First-principles data

Crystal; Symmetry; Case; Theory; Remark; Volume [Å³ per atom]; experiment
Cu₂AgS₂O₁₀; C2/m; at 5 GPa; PET-OMAD-S (machine-learned potential); doubtful: a label or description may not fit the structure that was computed; 11; -
RuTiBr₆; P3̄1m; +1% biaxial strain in the (0001) plane; LDA; -; 25; -
Cu₅Ti; F4̄3m; -; EAM (force field); -; 13; -
IrAlO4; I41md; -; PBEsol; -; 10; -
Li₂BaSi; P6₃/mmc; -; PET-OMAD-S (machine-learned potential); -; 24; Li2BaSi (Pmmn): volume = 25.00 Å³/atom (diffraction)
ZrPoTe; P63mc; -; rev-vdW-DF2; -; 32; -
Rb₂CsPO₄; I4̄2m; -; PBEsol; -; 20; -
pyrochlore Sn₂Bi₂O₇; -; -; optB88-vdW; -; 14; -
HfCdMg₃O₆; R3m; -; MACE-MPA-0 (machine-learned potential); -; 13; -
Ag₇Ge; Fm3̄m; -; r2SCAN; -; 17; -
TaZr4W5; P4/mmm; -; optPBE-vdW; -; 19; -
FePdNi6; P-6m2; -; PET-OMat-S (machine-learned potential); -; 12; -